Computed values

Task: estimate the PBE+D3(BJ) result for MoSeS (P-6m2, #187).
Answer: calculated smallest valence-to-conduction band gap at the same k-point 1.424 eV

Task: estimate the HSE03 result for ZrPtS4 (P2/m, #10) (-1.5% [010] uniaxial strain).
Answer: calculated smallest valence-to-conduction band gap at the same k-point 1.455 eV

Q: What does HSE06@PBE give for wurtzite GaP (P63mc, #186) (shear strain of +2.4% between the [11-20] and [0001] directions)?
A: The calculated smallest valence-to-conduction band gap at the same k-point is 2.004 eV.
As measured, GaP (wurtzite, P63mc) has a band gap of 2.13 eV (nanostructure, 4 K).

Q: What does GGA-PBEsol give for SnSiO4 (F-43m)?
A: The calculated smallest valence-to-conduction band gap at the same k-point is 2.953 eV.

Task: estimate the GW (G0W0 from PBE) result for AgMgHBr2 (Pmmm, #47).
Answer: calculated smallest valence-to-conduction band gap at the same k-point 3.813 eV

Q: What does PBE0@PBE give for MgCdZn2O4 (P3m1) (+0.75% biaxial strain in the (11-20) plane)?
A: The calculated smallest valence-to-conduction band gap at the same k-point is 2.740 eV.

Q: What does HSE give for CsPbBr2Cl (P4/mmm, #123) (ε_biax = +2% in the (110) plane)?
A: The calculated smallest valence-to-conduction band gap at the same k-point is 1.972 eV.
Experiment gives unstrained CsPbBr2Cl (alloy, Pnma) a band gap of 2.59 eV.

Q: What does GW (G0W0 from PBEsol) give for BN (P63/mmc, #194) (NiAs-type input structure)?
A: The calculated smallest valence-to-conduction band gap at the same k-point is 5.983 eV.
As measured, BN (hexagonal (layered), P63/mmc) has a smallest direct gap of 6.42 eV (film, 300 K, photocurrent excitation spectroscopy).